C5H8N12O5 (P-1): theory against experiment

Volume: calculated: r2SCAN+rVV10 9.35 Å³/atom | measured: 9.91 Å³/atom (296 K, diffraction)